First-principles data

Formula  Symmetry  System  Theory  Remark  Result  observed
CuNiO2  C2/m  -0.5% biaxial strain in the (001) plane  HSE06  doubtful  max. atomic spin moment m_s 1.659 μ_B  -
Al8As7Sb  P-4m2  -  GFN1-xTB (tight binding)  -  cell volume per atom 22.1 Å³/atom  -
Mg3CaO4  Pmmm  -  HSE06+BSE  -  BSE refractive index at 589 nm 1.839  -
PtZnSi  P4/nmm  -  MS2  doubtful: it includes the strain energy of another functional's geometry  E_f -0.31 eV/atom  -
SrMgIn2 intermetallic  Fm-3m  -  TPSS  -  E_f -0.29 eV/atom  -
CHfNZr  R3m  -  MACE-MPA-0 (machine-learned potential)  -  cell volume per atom 12.3 Å³/atom  -
rubidium zirconium fluoride (Rb2ZrF6)  Fm-3m  -  r2SCAN  -  cell volume per atom 18.8 Å³/atom  Rb2ZrF6 (P-3m1): volume 17.60 Å³/atom (diffraction)
hafnium zirconium vanadium nitride (HfZrVN2)  R3m  keeping the HfZrNbN2 lattice  HSEsol  -  DOS within ~0.2 eV of E_F 0.389 states/eV per atom  -
indium gallium aluminum nitride (InGaAl2N4)  C2/m  at 12 GPa  MACE-MPA-0 (machine-learned potential)  without LO-TO splitting  highest phonon wavenumber at q = 0 (without LO–TO splitting) 707 1/cm  -
15R-SZn  -  -3% uniaxial deformation along [1-100]  r2SCAN  -  softest optical mode frequency at q = 0 (negative if unstable) 47.98 1/cm; average high-frequency dielectric constant 5.410; static refractive index n(0) averaged over directions 2.326  unstrained SZn (phase not stated): electronic permittivity 5.2, refractive index 2.36 (optical region)
Se2Si  I-42d  -  GW (G₀W₀@HSE06)  -  computed electronic band gap 3.98 eV  Se2Si (phase not stated): band gap 2.4 eV
rhombohedral Bi2Te3  R-3m  -  r2SCAN+D3(BJ)  without LO-TO splitting  highest phonon wavenumber at q = 0 (without LO–TO splitting) 146 1/cm  highest zone-centre phonon 134 cm⁻¹ (tetradymite, Raman spectroscopy)
magnesium zinc yttrium silicide (Mg3ZnY2Si4)  Fmmm  -  HSE06  -  polycrystalline shear wave velocity 3.504 km s⁻¹; Debye temperature from elastic constants 431.2 K  -
Ga3NP2  P63mc  -  PBEsol  without LO-TO splitting  highest phonon wavenumber at q = 0 (without LO–TO splitting) 587 1/cm  -
LiYAuIn  F-43m  -  PBEsol  -  E_f -0.69 eV/atom  -
Pt2ZnGa2 intermetallic  P-3m1  -  PBEsol  -  elastic constant C33 262.9 GPa; elastic constant C44 47.86 GPa; Drude ħω_p (rms average over x, y and z) 6.470 eV; bare in-plane plasma frequency ω_p,ab 6.828 eV; Drude plasma energy ħω_p along the c axis 5.685 eV; ρ_0λ averaged over transport directions 11.27 10⁻¹⁶ Ω m²  -
cesium yttrium ruthenium hydride (CsYRuH6)  F-43m  -  MACE-MPA-0 (machine-learned potential)  -  softest optical mode frequency at q = 0 (negative if unstable) -143.0 1/cm  -
BiIS2Zn  C2/m  -  PET-OMat-S (machine-learned potential)  -  cell volume per atom 26.0 Å³/atom  -
calcium magnesium phosphide (CaMg5P4)  P-3m1  under biaxial strain of +0.8% in the (0001) plane  HSE06  -  cell volume per atom 20.7 Å³/atom  -
Ti2MoZn  Fm-3m  -  vdW-DF2  -  cell volume per atom 16.6 Å³/atom  -
Hf4NiAl  I422  -  PBEsol  without LO-TO splitting  highest phonon wavenumber at q = 0 (without LO–TO splitting) 352 1/cm  -
Li3PSe4  P-43m  -  revTPSS  -  m_h* (harmonic average over directions) 1.724 m_0  -
As2BeMg3O  P4/mmm  -  PBEsol  -  E_f -0.71 eV/atom  -
S2Sb  C2/m  under biaxial strain of -1% in the (001) plane  rVV10  -  softest optical mode frequency at q = 0 (negative if unstable) 45.99 1/cm  -